[LDA] NiZnAl (P42/mmc), on the lattice of NiZnGa: net magnetic moment = 0.0 μB per atom
[HSE06] ZrRh2Au (P4/mmm) (remark: without LO-TO splitting): highest zone-center phonon frequency = 202 cm⁻¹
[PBE0] tetragonal Zn3CaO4 (P-4m2): theoretical smallest direct gap = 3.576 eV
[r²SCAN+rVV10] tetragonal CdAg2SiO4 (I-42m) (remark: doubtful): hole mass (harmonic mean over directions) = 1.794 m_e
[HSE06] tetragonal Na2GeN2 (I4/mmm), biaxial ε_∥ = -0.75%, (100) plane: lowest optical phonon at the zone centre (negative if imaginary) = 91.46 cm⁻¹
[HSE06] Bi2Se3 (P21/m), -1.5% biaxial strain in the (100) plane: theoretical band gap = 1.6 eV [observed: unstrained Bi2Se3 (trigonal layered, R-3m): band gap = 0.2 eV (optical measurement)]
[HSEsol] tetragonal InAgTiZr (P4mm), lattice fixed to that of ZrTiCuIn: density of states within about 0.2 eV of the Fermi level = 0.604 states/eV per atom
[OFR2] trigonal GeSSe (P-3m1): theoretical band gap = 0.2 eV
[r2SCAN] tetragonal ordered In0.5Ga0.5Bi (I-42d): volume = 35 Å³ per atom
[PBEsol] rhombohedral V2CGa (R-3m): elastic constant C13 = 110.8 GPa, elastic constant C33 = 319.7 GPa, elastic constant C44 = 72.15 GPa, Drude plasma energy (mean over directions) = 4.061 eV, Drude plasma energy (in the basal plane) = 4.027 eV, Drude plasma energy (along c) = 4.129 eV
[evGW0@r²SCAN] trigonal Na2RbCs3P2 (P3m1): theoretical band gap = 1.1 eV
[MS-PBEl] orthorhombic Ir2CaGe2 (Fmmm): density of states within about 0.4 eV of the Fermi level = 0.289 states/eV per atom
[LDA] tetragonal In3HgBa (I-4m2) (remark: doubtful: it includes the strain energy of another functional's geometry): formation energy = -0.5 eV per atom
[PBEsol] cubic Zn3BeS4 (P-43m): bulk modulus = 83 GPa
[HSE03] tetragonal GaLiNa2I4 (I4/mmm): theoretical band gap = 2.4 eV
[HSE06] monoclinic Pd2K4S5O (Cm): highest zone-centre vibration of the computed cell = 385.4 cm⁻¹, energy of mixing from K2PdO3 and K2PdS3 in the C2/m structure = 40.62 meV/atom
[PBEsol+D3(BJ)] trigonal Al3GaAs2Sb2 (P3m1): formation energy = -0.1 eV per atom
[rVV10] rhombohedral PbAs2Te4 (R-3m): formation energy = -0.1 eV per atom
[SOGGA] orthorhombic CsNO3 (Pmmn), (100)-plane biaxial strain: +2%, cell clamped out of plane: static dielectric constant = 7 [observed: unstrained CsNO3 (P31): static permittivity = 9.4 (in the basal plane, 298 K, at 0.5 MHz)]
[HSE06] trigonal SnTe2 (P-3m1) (remark: doubtful: it includes the strain energy of another functional's geometry): formation energy = -0.1 eV per atom
[r2SCAN] hexagonal V2HfN3 (P-6m2): density = 9.356 g/cm³, mean distance to the nearest neighbour = 2.101 Å, lattice constant a = 2.890 Å, lattice constant c = 15.82 Å, mean distance from the V site to its 6 nearest neighbours = 2.085 Å
[PBEsol] chalcopyrite Ga0.5Al0.5As: lowest optical phonon at the zone centre (negative if imaginary) = 80.14 cm⁻¹, mean lattice thermal conductivity at 300 K = 33.25 W/(m K), lattice thermal conductivity across the c axis at 300 K = 33.29 W/(m K), mean lattice thermal conductivity at 300 K with a single isotope of each element = 33.58 W/(m K) [observed: Ga0.5Al0.5As (alloy, F-43m): thermal conductivity = 11 W/(m K) (alloy)]
[PBEsol] Hf3TiBi2P2 (P3m1) (remark: without LO-TO splitting): highest zone-center phonon frequency = 397 cm⁻¹
[r2SCAN] In4N2PSb (P3m1), -3% biaxial strain in the (0001) plane, other dimensions held: mean in-plane stress, positive in tension = -5.542 GPa